DFT results

compound, space group, system, theory, remark, result, measured
rock-salt InN, Fm-3m, "(001) surface, 9.3 Å film", DFT-PBEsol, -, avg. NN distance rNN 2.305 angstrom; film thickness (nucleus to nucleus) 6.950 angstrom; smallest interatomic separation 2.302 angstrom, -
VGe2Sb, R3m, "(11-20) surface, 5.5 Å film", DFT-PBEsol, -, avg. NN distance rNN 2.515 angstrom; film thickness (nucleus to nucleus) 4.428 angstrom; smallest interatomic separation 2.283 angstrom, -
zinc-blende CdTe, F-43m, "Ag substituting for Cd, 1 in 16", PET-OMat-S (machine-learned potential), -, energy of substitution 0.88 eV, -
CaAl2Si2-type BaCd2As2, P-3m1, -, DFT-PBE, -, length of lattice vector a 4.584 angstrom; lattice constant c 7.763 angstrom; volumetric mass density 6.019 g/cc; avg. NN distance rNN 2.887 angstrom; smallest interatomic separation 2.773 angstrom, "a = 4.516 Å (powder, Guinier X-ray diffraction)"
CsBrF4, C2/m, -, revPBE, -, computed largest Eg near the Fermi energy 3.217 eV; computed gap between the highest occupied and lowest unoccupied levels 3.217 eV, -
InVSe4, Pmn21, "sheet, 1 layer", vdW-DF-C09, doubtful: it includes the strain energy of another functional's geometry, enthalpy of formation -0.35 eV per atom, -
Si2CGe, I-42d, -, DFT-r2SCAN, -, enthalpy of formation 0.10 eV per atom, -
FeCl2, R-3m, "sheet, 2 layers", rev-vdW-DF2, -, magnetic moment per atom 1.33 Bohr magnetons per atom, -
In, R-3m, "(10-11) surface, 5.8 Å film", DFT-PBE, doubtful, "near-Fermi-level density of states (DOS, window half-width ≈ 0.2 eV) 0.669 states/eV per atom", -
Pt3S2Se4, C2/m, -, rev-vdW-DF2, -, computed E_gap 0.00 eV, -
Co2NiSi6, I4/mmm, "(100) surface plane, thickness t = 3.8 Å", r2SCAN+rVV10, -, workfunction 4.84 eV, -
Pt2Mo-type VNi2, Immm, "(001) surface, 3.7 Å film", DFT-r2SCAN, doubtful: it includes the strain energy of another functional's geometry, surface energy γ 2.99 J m-2, -
α-B, -, "neutral vacancy (V_B) (7-fold site), pure-element reservoirs, 48-atom supercell", PET-OMAD-S (machine-learned potential), -, E_f 3.01 eV, -
Ga4P2AsSb, R3m, "(11-20) surface plane, thickness t = 10.0 Å", DFT-PBE, -, ionisation energy 4.87 eV, -
Sc3InN4, I4/mmm, "(100) surface plane, thickness t = 4.5 Å", AM05, -, ionisation energy 3.67 eV, -
IrPt2PdSi4, Pm, "neutral Si monovacancy (V_Si) (site 3 of 4), (001) biaxial strain ε = +2% (indexed on the ordered crystal's axes), 32 atoms per cell, elemental reference states", DFT (LDA), doubtful: it includes the strain energy of another functional's geometry, E_f 3.01 eV, -